At the HSE06 level, Na2Be5Zn3P6 (Cm) shows a theoretical bandgap of 0.74 eV.
According to SCAN, VHf<sub>2</sub>N<sub>2</sub> (C2/m) has a theoretical bandgap of 0.00 eV.
At the WC level, ordered Ga<sub>0.4</sub>Al<sub>0.6</sub>N (Imm2) shows a theoretical bandgap of 3.08 eV. In experiments on Ga0.4Al0.6N (alloy, wurtzite, P63mc), the band gap is 4.72 eV (film, 295 K, optical transmission).
According to HSE06, BaSrHfZrO6 (F-43m) has a theoretical bandgap of 4.83 eV.
At the PBEsol level, YGa6 (P4/nbm) shows a theoretical bandgap of 0.00 eV.
At the PBEsol level, Co3Ni (Pm-3m) shows a theoretical bandgap of 0.00 eV.
At the HSE06 level, the ZnCo<sub>2</sub>Si (110) surface (P4/mmm) (slab thickness = 11.4 Å) shows a theoretical bandgap of 0.00 eV.
According to HSE06, the AuMgP (11-20) surface (P3m1) (slab thickness = 4.1 Å) has a theoretical bandgap of 1.58 eV.
According to HSE06, the Zn<sub>2</sub>AuMg (100) surface (I-4m2) (slab thickness = 12.2 Å) has a theoretical bandgap of 0.00 eV.
At the r2SCAN+D3(BJ)+SOC level, the Pd<sub>3</sub>Pt (11-20) surface (P-6m2) (slab thickness = 8.2 Å) shows a theoretical bandgap of 0.00 eV.
According to HSE06, the (11-20) surface of NaLiZnTe2 (P3m1) (11.0 Å film) has a theoretical bandgap of 2.48 eV.
At the HSE06 level, the Zn<sub>4</sub>NiZr<sub>5</sub> (101) surface (P4/mmm) (slab thickness = 9.6 Å) shows a theoretical bandgap of 0.00 eV.
According to HISS+SOC, the (11-20) surface of HgGa4P4Se (R3m) (3.9 Å film) has a theoretical bandgap of 2.60 eV.
According to HSE06, the (0001) surface of IrCo2Al4 (R-3m) (12.9 Å film) has a theoretical bandgap of 0.00 eV.
At the optB86b-vdW level, HfS<sub>2</sub>Cl<sub>2</sub> (C2/m) shows a theoretical bandgap of 1.63 eV.
At the r2SCAN+D3(BJ) level, Ge3Si (I-42d) shows a theoretical bandgap of 0.75 eV.
At the HSE06 level, a (110) surface slab of Ca<sub>3</sub>Sr<sub>4</sub> (~10 Å thick ({110} of the parent cubic lattice), outermost Ca replaced by Ba) shows a theoretical bandgap of 0.00 eV.
According to HSE06, Ir<sub>5</sub>Sc<sub>6</sub> (Immm) has a theoretical bandgap of 0.00 eV.
At the HSE03 level, the (110) surface of Nb5Mo4Al (P4/mmm) (9.1 Å film) shows a theoretical bandgap of 0.00 eV.
At the GW (G0W0@PBEsol) level, the BiAuCaSe<sub>3</sub> (010) surface (P2<sub>1</sub>/m) (slab thickness = 8.1 Å) shows a theoretical bandgap of 2.12 eV.
According to TASK, SrGaAlSe₄(100) surface (P4/nbm) (3.8-Å-thick slab) has a theoretical bandgap of 3.67 eV.
According to HSE06, the (11-20) surface of Co2AgCu (R-3m) (3.9 Å film) has a theoretical bandgap of 0.00 eV.
At the HSE03 level, Sn<sub>3</sub>Ti<sub>2</sub>S<sub>6</sub>Se<sub>4</sub> (C2/m) shows a theoretical bandgap of 0.00 eV.
According to HSE06, the CeYbSe<sub>3</sub> (110) surface (Cmcm) (slab thickness = 7.6 Å) has a theoretical bandgap of 0.50 eV.
According to PBEsol, the (11-20) surface of YTlSeTe (P-6m2) (8.4 Å film) has a theoretical bandgap of 1.46 eV.
At the HSE06 level, ordered Mg<sub>2</sub>In<sub>2.5</sub>Ga<sub>0.5</sub> (P4/mmm) shows a theoretical bandgap of 0.00 eV.
At the HSE06 level, Ca<sub>2</sub>PbSrBa<sub>4</sub>Se<sub>6</sub>S<sub>2</sub> (P1) shows a theoretical bandgap of 2.68 eV.
According to MS1, a (001) surface slab of IrLaGe (thickness t ≈ 10 Å (ordered-cell indices)) has a theoretical bandgap of 0.00 eV.
At the r²SCAN level, Zn<sub>4</sub>KP<sub>3</sub> (R-3m) shows a theoretical bandgap of 0.74 eV.
According to HSE06, the CaGeO<sub>3</sub> perovskite (001) surface (Pnma) (slab thickness = 5.3 Å) has a theoretical bandgap of 4.06 eV.
At the HSE06 level, ordered La<sub>2</sub>Br<sub>2.5</sub>Cl<sub>0.5</sub> (C2/m) shows a theoretical bandgap of 0.00 eV.
According to HISS+SOC, a (10-10) film of Pd6Sn2Si (about 12 Å thick (on the ordered crystal's own axes)) has a theoretical bandgap of 0.00 eV.